crystal, space group, system, functional, remark, computed largest energy gap near the Fermi level [eV], computed E_LUMO − E_HOMO [eV], experiment
In3AlO6, R3, "neutral Al-on-In antisite (site 2 of 3), 40-atom cell", PBE, -, 1.639, 1.639, -
Ba2HfZrO6, P4/mmm, "chlorine incorporated on the oxygen sublattice (Cl_{O}) (next to 2 Hf), 1 in every 18 substituted", WC, -, 3.150, 0.000, -
MgCdTe2, P-4m2, -, GLLB-SC, -, 2.523, 2.523, -
Ga3AlAs3Sb, Pmm2, -, r²SCAN+D4, -, 0.753, 0.753, -
AlTaO4, P2/c, -, HSE06@PBE, -, 5.569, 5.569, -
LiTaO3, Cmcm, "neutral tantalum on the lithium site (Ta_{Li}), cell size N_atoms = 30", r²SCAN+rVV10, -, 2.174, 0.094, "undoped LiTaO3 (R3c): band gap = 4.8 eV (powder, UV-vis diffuse reflectance)"
Sn4S7Se, P1, -, r²SCAN+D3(BJ), -, 1.274, 1.274, -
Al7P2As5, R3m, "mercury incorporated on the aluminum sublattice (Hg_{Al}) (site 7 of 7), 1 in every 28 substituted", r2SCAN, "doubtful: the moment doesn't fit the electron count, so bands are partly filled on this k-mesh", 1.116, 0.000, -
CsKMnH6, F-43m, -, LDA, -, 2.220, 2.220, -
Ga4Se3S, P3m1, "zinc incorporated on the gallium sublattice (Zn_{Ga}) (site 3 of 4), 1 in every 16 substituted", HSEsol, -, 1.046, 0.000, -
Ga4TeSe2S, P3m1, -, r²SCAN+D3(BJ), -, 0.812, 0.812, -
Ge3Si3N8, P-6, -, PBEsol0, -, 5.505, 5.505, -
In2Ga3AlN6, P3m1, "neutral aluminum on the indium site (Al_{In}) (site 1 of 2), cell size N_atoms = 36", HSE06@PBE, -, 1.731, 1.731, -
CdZnTe2, P3m1, "arsenic incorporated on the tellurium sublattice (As_{Te}) (next to 1 Cd and 3 Zn), doped with 25% arsenic", r2SCAN, -, 0.898, 0.000, -
Zn3SSe2, P3m1, "neutral S vacancy, 24-atom cell", revPBE+D3(BJ), -, 1.167, 1.167, -
Sn3GeO8, Immm, "neutral oxygen vacancy (V_{O}) (site 3 of 3), cell size N_atoms = 24", PBE+D3, -, 0.591, 0.591, -
InP, -, -, HSE06@PBE, -, 1.104, 1.104, "band gap = 1.29 eV (zincblende, 300 K)"
LaAuO2, R-3m, -, HSE06, -, 3.763, 3.763, -
MgSnO2, Pm, "neutral tin self-interstitial (Sn_{i}), cell size N_atoms = 24", vdW-DF, -, 0.445, 0.445, -
Ga2PAs, Pm, -, PBE+D3(BJ), -, 1.268, 1.268, "Ga2PAs (alloy, F-43m): band gap = 2.0 eV (300 K)"
CdPtF6, R-3, "indium incorporated on the cadmium sublattice (In_{Cd}), 1 in every 4 substituted", r2SCAN, -, 1.517, 0.000, -
Sc3InN4, I4/mmm, -, PBE0, -, 2.332, 2.332, -
Mg4AsBr3Cl2, P-62m, "copper incorporated on the magnesium sublattice (Cu_{Mg}) (next to 2 As and 3 Br), doped with 6.25% copper", r2SCAN, doubtful: the cell's symmetry or starting geometry may have kept it from a lower structure, 1.963, 0.488, -
Sn2Ge2SSe3, Pm, -, PBEsol, -, 0.490, 0.490, -
HfSn2S5Se, P3m1, -, PBE+D3(BJ), -, 0.627, 0.627, -
GeSiO4, P-42_1m, "neutral germanium vacancy (V_{Ge}), cell size N_atoms = 24", PBEsol, "doubtful: the moment doesn't fit the electron count, so bands are partly filled on this k-mesh", 3.052, 0.000, -
ilmenite-type LiAsO3, -, -, PBE+D3, -, 3.291, 3.291, -
TlGeI3, Cmcm, -, optB86b-vdW, -, 1.642, 1.642, -
BiSb3Se3Te3, Cm, -, PBE0@PBE, doubtful, 0.321, 0.321, -
SnGe3O8, P2, "neutral oxygen vacancy (V_{O}) (site 3 of 4), cell size N_atoms = 24", rSCAN, -, 1.831, 1.831, -
Ga5AlPAs5, Pm, -, PBE0@PBE, -, 1.992, 1.992, -
GeSi5N8, Pm, "neutral Ge-on-Si antisite (site 4 of 5), 28-atom cell", PBEsol, -, 3.895, 3.895, -